DFT results

* Pb2ZrNbO6 in P4mm: MACE-MPA-0 (machine-learned potential) ΔHf -2.33 eV per atom
* Cs₂O in R3̄m, No. 166, biaxially strained by -3% in the (0001) plane: HSE06@PBE calculated E_gap 1.92 eV [experimental value: unstrained Cs2O (R-3m): band gap = 2.0 eV]
* HfNb₂CN₂ in Imm2, No. 44, under uniaxial strain of -2.4% in the [010] direction: PBEsol cell parameter a 3.142 angstrom, unit-cell parameter b 4.296 angstrom, c-axis lattice parameter 9.648 angstrom, ρ 10.31 g/cm³, average nearest-neighbor distance ⟨dNN⟩ 2.151 angstrom, shortest center-to-vertex distance in the C coordination polyhedron 2.151 angstrom
* NaCrMn₃O₈ in P1̄, No. 2: PBEsol magnetic moment 0.00 μB per atom
* VRh₂Sn in I4/mmm, No. 139, biaxially strained by -0.5% in the (001) plane: SCAN volume 14.9 Å3/atom [experimental value: unstrained VRh2Sn (I4/mmm): volume = 15.04 Å³/atom (diffraction)]
* InGaS2 in P-6m2, +3% uniaxial strain along [0001]: PBE+D3(BJ) (remark: without LO-TO splitting) top zone-centre optical mode 333 cm^-1
* MnCoNi₆ in P4/mmm, No. 123: PBE volume 11.2 Å3/atom
* Sn₄Se₅Te₃ in Pm, No. 6: rev-vdW-DF2 volume 30.5 Å3/atom
* TeF₄ in P2₁2₁2₁, No. 19: PBE+D3(BJ) calculated E_gap 3.88 eV
* cubic SrNbO₃, biaxially strained by +1.2% in the (001) plane: PBEsol (remark: doubtful) strain-induced change in total energy 4.409 meV/atom
* HfGeO₄ in Pmn2₁, No. 31, biaxially strained by +1.6% in the (001) plane: PET-MAD-S 1.6 (machine-learned potential) strain-induced change in total energy 2.563 meV/atom, avg. in-plane stress (+ = tension) 1.504 GPa
* TaVSi₄ in P6₂22, No. 180: PET-OMat-S (machine-learned potential) (remark: without LO-TO splitting) top zone-centre optical mode 425 cm^-1